PET-OMat-S (machine-learned potential) predicts that TiFeCuAl (110) (F-43m) (16.6 Å thick) has a surface energy of 1.81 J/m². LDA gives MgPb$_{2}$SSe$_{2}$ (11-20) (P3m1) (10.2 Å thick) (remark: doubtful: it includes the strain energy of another functional's geometry) a surface energy of 0.55 J/m². HSE06 gives S substituting for O (site 1 of 2) in CrO2F2 (P21/c) (1 in 16) (remark: doubtful: a label or description may not fit the structure that was computed) a calculated widest gap near the Fermi level of 2.526 eV and a calculated gap between filled and empty levels of 2.526 eV. SCAN+rVV10 gives a neutral vacancy on the Se sublattice (site 3 of 8) in Ta$_{2}$Sn$_{3}$S$_{2}$Se$_{8}$ (P3m1) (supercell size: 45 atoms, reference: pure elements) (remark: doubtful: it includes the strain energy of another functional's geometry) a formation energy of 2.12 eV. r2SCAN gives PbCd$_{4}$S$_{3}$Se$_{2}$ (C2/m) a lattice constant a of 13.26 Å, a lattice constant b of 3.981 Å and a lattice constant c of 9.806 Å. r2SCAN+D3(BJ) gives a substitutional N impurity at the C site in niobium gallium carbide MAX phase (1 out of 8) a density of states within about 0.4 eV of the Fermi level of 0.385 states/eV per atom. LDA predicts that a substitutional Sc impurity at the Al site in chalcopyrite silver aluminum selenide (I-42d) (1 out of 10) has a calculated widest gap near the Fermi level of 1.101 eV and a calculated gap between filled and empty levels of 1.101 eV. Experiment gives undoped AgAlSe2 (I-42d) a band gap of 2.7 eV (powder, diffuse reflectance). PBEsol predicts that Ti$_{2}$Pd$_{2}$Sn (R-3m) has a volume of 16.2 Å³ per atom. r2SCAN predicts that Y$_{3}$Ta$_{6}$ON$_{11}$ (Cm) (pair arrangement: intermediate) has a density of states within about 0.4 eV of the Fermi level of 0.186 states/eV per atom. r2SCAN predicts that SrPdAuSn$_{2}$ (100) (P4/nmm) (7.0 Å thick) has a density of states within about 0.2 eV of the Fermi level of 0.445 states/eV per atom. PBEsol gives KNaGe$_{2}$As$_{2}$ (11-20) (P3m1) (7.6 Å thick) an electron affinity of 2.70 eV. r2SCAN+rVV10 gives a substitutional P impurity at the Zn site in Cu$_{2}$ZnSnS$_{4}$ (CZTS) (I-4) (1 out of 4) a calculated widest gap near the Fermi level of 0.239 eV and a calculated gap between filled and empty levels of 0.000 eV. PBEsol gives Ti4CN2 (P1) a density of states within about 0.4 eV of the Fermi level of 0.361 states/eV per atom. SOGGA11 predicts that RbNa2Au3Bi2 (R-3m) has a volume of 29.5 Å³ per atom. r2SCAN predicts that a neutral vacancy on the Al sublattice in CoAl$_{2}$ (P4/mmm) (24-site supercell) has a mean outward shift of the defect site's first shell of neighbours of -0.049 Å and a largest shift of a host atom of 0.161 Å. mBEEF gives Cd$_{2}$HgS$_{2}$Se (010) (Imm2) (4.2 Å thick) an ionization energy of 5.91 eV. r2SCAN predicts that a substitutional Nb impurity at the Ti site in Ti$_{4}$Co$_{7}$Ge$_{6}$ (Im-3m) (1 out of 8) has a lattice constant a of 7.602 Å, a mean distance from the doped site to its 12 nearest neighbours of 2.725 Å and a change in volume per atom of 0.439 %. PBEsol gives a neutral vacancy on the Au sublattice in Ni$_{2}$AuInSb (P3m1) (45-site supercell) a density of states within about 0.4 eV of the Fermi level of 0.457 states/eV per atom. MACE-MPA-0 (machine-learned potential) predicts that half-Heusler TiIrAs (110) (F-43m) (6.2 Å thick) has a surface energy of 1.63 J/m². MACE-MPA-0 (machine-learned potential) gives a neutral vacancy on the Co sublattice in MnCoAl$_{2}$ (Fm-3m) (supercell size: 32 atoms, reference: pure elements) a formation energy of 1.97 eV. optPBE-vdW gives RuIr$_{2}$Co (110) (P4/mmm) (5.7 Å thick) a density of states within about 0.2 eV of the Fermi level of 1.490 states/eV per atom and a largest spin moment on one atom of 1.276 μB. SevenNet-0 (machine-learned potential) gives a substitutional Rh impurity at the Co site in Zr$_{3}$Co$_{2}$PtAl$_{3}$ (P-62m) (1 out of 6) a substitution energy of -1.01 eV. SevenNet-0+D3(BJ) (machine-learned potential) predicts that Li2HfBr6 (P-31m) has a shear modulus (Hill average) of 8.17 GPa, a Young's modulus (Hill average) of 20.87 GPa, an elastic constant C11 of 39.91 GPa, an elastic constant C12 of 12.88 GPa, an elastic constant C13 of 4.80 GPa and an elastic constant C33 of 23.24 GPa. MACE-MPA-0 (machine-learned potential) gives Fe$_{2}$IrRh$_{3}$Pt$_{3}$ (Cm) (remark: not the ground state) a bulk modulus of 253 GPa. PBEsol gives PdAg$_{4}$Zn$_{5}$ (101) (P4/mmm) (12.1 Å thick) a work function of 4.25 eV. PBEsol predicts that a neutral Zn-on-Ti antisite in MgTi2Pt2CuZn2 (P-4m2) (32-atom cell) has a density of states within about 0.4 eV of the Fermi level of 0.554 states/eV per atom. LDA gives Ga$_{3}$Al$_{2}$P$_{4}$Sb (010) (Cm) (5.9 Å thick) an electron affinity of 5.09 eV. MACE-MPA-0 (machine-learned potential) predicts that MoPd$_{2}$ (R-3m) has a formation energy of -0.04 eV per atom. r2SCAN gives La$_{2}$CrAl$_{3}$ (10-10) (P6$_{3}$/mmc) (4.9 Å thick) a density of states within about 0.2 eV of the Fermi level of 0.706 states/eV per atom, a spin polarisation near the Fermi level of 7.35 % and a largest spin moment on one atom of 3.717 μB. r2SCAN gives PtTe$_{5}$ (100) (P2/m) (15.3 Å thick) a mean distance to the nearest neighbour of 2.754 Å, a distance between the film's outermost nuclei of 13.63 Å and a shortest distance between two atoms of 2.687 Å. HSE06 gives YIrO$_{4}$ (001) (P2$_{1}$/c) (3.6 Å thick) (remark: doubtful: it includes the strain energy of another functional's geometry) a surface energy of 0.90 J/m². rev-vdW-DF2 gives a neutral vacancy on the Ga sublattice (site 2 of 4) in Sr$_{3}$Ga$_{8}$ (P-1) (Ga-rich limit, 44-atom supercell) (remark: doubtful: it includes the strain energy of another functional's geometry) a formation energy of 1.72 eV.